Simulation summary

Compound	Space group	System	Theory	Remark	Result	measured
(0 1 0)-oriented SiGe2N4 surface	P2_1/m, #11	film thickness 7.6 Å	r²SCAN	-	surface energy σ 2.49 J/m²	-
BSi2P	I-42d	-	GGA-PBEsol	-	B_0 124 GPa	-
(1 0 0)-oriented Ga2Sn2Bi surface	P4/mbm, #127	film thickness 8.6 Å	HSE12s	-	work function φ 4.26 eV	-
(1 0 0)-oriented ordered In0.5Ga0.5As surface	P-4m2, #115	film thickness 14.5 Å	r²SCAN	-	VBM depth below vacuum 5.01 eV	-
La2ScIr4Ga3	C222, #21	Sr at the La position (Sr_{La}), sublattice concentration 1/6	GGA-PBEsol	-	DOS within ~0.4 eV of E_F 0.550 states/eV per atom	-
(10-10)-oriented TaNiSi surface	P-62m, #189	film thickness 21.2 Å	HSE	-	DOS within ~0.2 eV of E_F 0.394 states/eV per atom	-
orthorhombic Cu2GeSe3	Imm2	P substituting for Cu, 1 in 10	HSE12s	-	DOS within ~0.4 eV of E_F 0.031 states/eV per atom	-
Mg2Cu3Ga	P6_3/mmc, #194	-	WC	doubtful	DOS within ~0.4 eV of E_F 0.258 states/eV per atom	-
Mg6STe5	C2/m	-	N12	doubtful	electron effective mass m* 0.23 mₑ	-
VCo3	P63/mmc	(0001) surface, 6.0 Å film	MACE-MPA-0 (machine-learned potential)	-	surface energy σ 2.35 J/m²	-
(1 1 0)-oriented MgZrPd2 surface	Fm-3m, #225	film thickness 4.6 Å	r²SCAN+D3(BJ)-ATM	-	calculated E_g 0.00 eV	-
ordered In3Se1.5S2.5	R3m, #160	P at the S position (P_{S}) (site 1 of 3), sublattice concentration 1/10	r²SCAN	-	substitution energy E_sub 0.09 eV	-
ordered Sn0.5Ge0.5S1.5Se0.25Te0.25	Cm, #8	-	GGA-PBEsol	-	mass per unit volume 4.818 g/cm3; avg. NN distance r_NN 2.497 Å; a 12.40 Å; lattice parameter b 7.114 Å; cell parameter along the c axis 7.329 Å; lattice parameter β (conventional cell) 123.5 degrees	-
Ag2MnAlS4	I-4, #82	neutral Ag monovacancy (V_{Ag}) (site 1 of 2), vs. pure elements, 32 atoms/cell	DFT-LDA	doubtful: it includes the strain energy of another functional's geometry	formation energy 1.23 eV	-
CaTl2O4	Cmcm	In substituting for Tl, 1 in 12	GGA-PBEsol	-	substitution energy E_sub -2.26 eV	-
W2TiSiC4	P3m1	N substituting for C (next to 4 W), 1 in 16	SG4	doubtful: the average over energy may be far from the value at the Fermi level itself, and can even change the other way	DOS within ~0.4 eV of E_F 0.408 states/eV per atom	-
AlAsSiS	P3m1, #156	nanosheet, 2 layers thick	DFT-LDA	doubtful	conduction band minimum below the vacuum level 4.77 eV	-
silver thioarsenate (Ag3AsS4)	Pmn2_1, #31	Br at the S position (Br_{S}) (site 1 of 3), sublattice concentration 1/16	GGA-PBEsol	doubtful	calculated widest band gap in the vicinity of the Fermi level 0.632 eV	-
scandium(III) selenide (Sc2Se3)	Fddd, #70	(0 0 1) slab, film thickness 22.8 Å	r²SCAN+D3(BJ)	-	conduction band minimum below the vacuum level 4.35 eV	-
YScGa6Al4N12	C2, #5	-	MACE-MPA-0 (machine-learned potential)	-	formation energy -0.93 eV/atom	-
Pt9Sn2Sb	P4/mmm	neutral N interstitial, 24-atom cell	r²SCAN	-	largest atomic shift in the host crystal 0.410 Å	-
Heusler MnRh2Al	-	Cr at the Mn position (Cr_{Mn}), sublattice concentration 1/8	PBEsol+DMFT	-	maximum long-time d-shell magnetic moment in the paramagnetic phase 3.854 μ_B; largest unscreened (instantaneous) d-shell local moment 3.979 μ_B	-
Au3Bi5Sb	P31m, #157	neutral Bi monovacancy (V_{Bi}) (3-fold site), 27 atoms per supercell	HSE	-	DOS within ~0.4 eV of E_F 0.397 states/eV per atom	-
Ba2SrAlO	P4/mmm, #123	-	r²SCAN	-	mass per unit volume 4.332 g/cm3; avg. NN distance r_NN 2.874 Å; cell parameter along the c axis 5.088 Å; average nearest-neighbor distance around Sr (CN = 2) 2.544 Å	-
(1 1 0)-oriented ordered Rb0.2K0.8F surface	C2/m, #12	film thickness 10.8 Å	HSE	-	calculated minimum vertical band gap 5.888 eV	-
VW2Fe4Ga	Pmmm, #47	-	PET-OMat-S (machine-learned potential)	-	B_0 195 GPa	-
Cd4OF6	P4_2/nmc, #137	neutral Cd monovacancy (V_{Cd}), 44 atoms per supercell	RS-DDH	doubtful	calculated widest band gap in the vicinity of the Fermi level 2.574 eV	-
(0 1 0)-oriented Ag5Cu surface	Amm2, #38	film thickness 4.2 Å	GGA-PBEsol	-	DOS within ~0.2 eV of E_F 0.287 states/eV per atom	-
L-Mg2NF	-	-	PET-OMAD-S (machine-learned potential)	-	average volume per atom 11.0 Å^3/atom	volume = 11.00 Å³/atom (diffraction)
TiTaCr4	F-43m	-	HSEsol	-	DOS within ~0.4 eV of E_F 0.401 states/eV per atom	-
(0 0 1)-oriented Mg2LaPd surface	Cmcm, #63	film thickness 12.4 Å	r²SCAN+SOC	doubtful: it includes the strain energy of another functional's geometry	surface energy σ 0.96 J/m²	-
BaGa5	-	(10-10) thin film, approximately 8 Å thick, with Al on the outermost Ga sites	HSE	doubtful	DOS within ~0.2 eV of E_F 0.219 states/eV per atom	-